LDA predicts that the I_Se defect (3-fold site) in As₂SSe₂ (space group C2/m) (1 in 12) (remark: doubtful) has a net spin moment of the cell of 0.000 μB and a largest spin moment on one atom of 0.000 μB.

PBEsol gives the (100) face of BaMgBiF (space group P4/nmm) (13.9 Å film) a computed band gap of 0.85 eV. Measurements on bulk BaMgBiF (LaOAgS-type (1111) tetragonal, P4/nmm) find a band gap of 0.9 eV (powder, diffuse reflectance).

LDA gives GaAl5As4Sb2 (space group P2) (remark: doubtful: it includes the strain energy of another functional's geometry) a formation energy of -0.32 eV/atom.

r2SCAN predicts that the (112̄0) face of TiNbMo₄Ru₂ (space group R3̄m) (6.6 Å film) has a mean distance to the nearest neighbour of 2.622 Å, a distance between the film's outermost nuclei of 4.635 Å and a shortest distance between two atoms of 2.532 Å.